{"compound": "Y3Mg3Ni2", "space_group": "C2/m", "method": "r²SCAN", "mean Bader basin volume (Y) [Å³]": 20.9, "mean Bader basin volume (Mg) [Å³]": 21.4, "mean Bader basin volume (Ni) [Å³]": 28.2}
{"compound": "LiAuGa2Te4", "space_group": "I-4, #82", "method": "r2SCAN+rVV10", "energy of formation [eV per atom]": -0.47}
{"compound": "FeGeOS", "space_group": "P212121", "method": "r²SCAN", "shear modulus [GPa]": 25.0, "Young's modulus [GPa]": 63.8, "Poisson ratio": 0.28, "density [g/cm³]": 4.10, "hydrostatic bulk modulus [GPa]": 45.6, "universal anisotropy index": 1.1}
{"compound": "Li2MnPtO6", "space_group": "C2, #5", "method": "r²SCAN", "field gradient Vzz (Mn) [×10²¹ V/m²]": 0.70, "field gradient's asymmetry (Mn)": 0.62, "quadrupole coupling size (Mn) [MHz]": 5.56, "highest NQR line (Mn) [MHz]": 1.57}
{"compound": "Cr2Rh5Ir", "space_group": "Pbam, #55", "method": "r²SCAN", "net moment [μB per atom]": 0.00}
{"compound": "K2TlCrI6", "space_group": "R-3, #148", "method": "r2SCAN+U+rVV10", "mean Bader charge (K) [e]": 0.86, "mean Bader charge (Tl) [e]": 0.60, "mean Bader charge (Cr) [e]": 1.27, "mean Bader charge (I) [e]": -0.60}
{"compound": "C8H3Cl3N2O2", "space_group": "P-1, #2", "method": "r2SCAN+rVV10 shifted to the HSE06 gap", "refractive index at long wavelengths": 1.88, "electronic permittivity": 3.54, "refractive index at 589 nm": 1.96, "birefringence at long wavelengths": 0.569, "birefringence at 589 nm": 0.665, "Abbe number": 15}
{"compound": "Tl2SrUSe4", "space_group": "P2/m", "method": "r2SCAN+rVV10 shifted to the HSE06 gap", "refractive index at long wavelengths": 2.53, "electronic permittivity": 6.41, "refractive index at 589 nm": 2.74, "birefringence at long wavelengths": 0.122, "birefringence at 589 nm": 0.150, "onset of direct absorption at 1 per μm [eV]": 2.32}
{"compound": "K3Ca3IO8", "space_group": "R-3m, #166", "method": "r²SCAN", "energy of formation [eV per atom]": -2.01}
{"compound": "Hf2TiAl3", "space_group": "P6_3/mmc, #194", "method": "r²SCAN", "interband ε2 (3 eV)": 15, "interband ε2 (5 eV)": 7.4}
{"compound": "Pb2(BO3)Br", "space_group": "P321, #150", "method": "HSE", "calculated band gap [eV]": 4.28, "experiment": "band gap = 3.33 eV (UV absorption edge)"}
{"compound": "Ni3Pt4Si", "space_group": "I4/mmm, #139", "method": "r²SCAN", "magnetisation [T]": 0.35, "spin polarisation at Fermi level [%]": -65}
{"compound": "Zr6AuAl", "space_group": "P4/mmm, #123", "method": "r²SCAN", "unscreened plasma energy of free electrons [eV]": 3.33, "least unscreened plasma energy over polarisations [eV]": 2.95, "lowest plasmon [eV]": 15.85, "plasmonic quality −ε1/ε2 at 633 nm": 0.38, "sunlight absorbed by an opaque piece [%]": 36, "daylight through a 10 nm film [%]": 23}
{"compound": "Ti3WRh2", "space_group": "P4/mmm, #123", "method": "r²SCAN", "reflectance (450 nm) [%]": 48, "reflectance (550 nm) [%]": 54, "reflectance (633 nm) [%]": 60, "reflectance (650 nm) [%]": 61}
{"compound": "Y2Pd2In", "space_group": "Immm, #71", "method": "r²SCAN", "mean Bader basin volume (Y) [Å³]": 16.5, "mean Bader basin volume (Pd) [Å³]": 25.4, "mean Bader basin volume (In) [Å³]": 26.6}
{"compound": "MnPd14In", "space_group": "P4/mmm, #123", "method": "r²SCAN", "quadrupole coupling size (In) [MHz]": 12.1, "highest NQR line (In) [MHz]": 2.01}
{"compound": "VRh", "space_group": "Cmmm, #65", "method": "r²SCAN", "mean interband ε2 from 800 to 2500 nm": 47}
{"compound": "YbSiO2(OH)2", "space_group": "P2_1/c, #14", "method": "r2SCAN+rVV10", "energy above hull [meV/atom]": 136, "cohesive energy [eV/atom]": 5.26, "density [g/cm³]": 5.18, "formation energy with spin-orbit coupling [eV/atom]": -2.354}
{"compound": "Y2Ir4GaGe3", "space_group": "P-4m2", "method": "r²SCAN", "nearest neighbours (Ir–Ge) [Å]": 2.40, "nearest neighbours (Ir–Ga) [Å]": 2.49, "nearest neighbours (Y–Ir) [Å]": 3.17}
{"compound": "TiV2C2", "space_group": "Immm, #71", "method": "r²SCAN", "elastic constant (C44) [GPa]": 80.9, "elastic constant (C55) [GPa]": 184, "elastic constant (C66) [GPa]": 148}
{"compound": "Rb3Zn2F8", "space_group": "R-3m, #166", "method": "r²SCAN", "magnetisation [T]": 0.050, "spin polarisation at Fermi level [%]": -100}
{"compound": "AgAsS2", "space_group": "C2/c, #15", "method": "HSE", "calculated least direct gap [eV]": 2.51, "calculated band gap with spin-orbit coupling [eV]": 2.40, "experiment": "AgAsS2 (phase not stated): smallest direct gap = 2.14 eV (293 K, photoconductivity spectral maximum), band gap = 2.08 eV (295 K, indirect, polarization perpendicular to crystal axis, indirect absorption edge)"}
{"compound": "ZnV3O8", "space_group": "Iba2, #45", "method": "r2SCAN+U", "elastic constant (C44) [GPa]": 45.3, "elastic constant (C55) [GPa]": 49.5, "elastic constant (C66) [GPa]": 40.5}
{"compound": "K8CaPo6", "space_group": "I-42m", "method": "r2SCAN+rVV10", "states at the Fermi level [per eV per atom]": 0.35}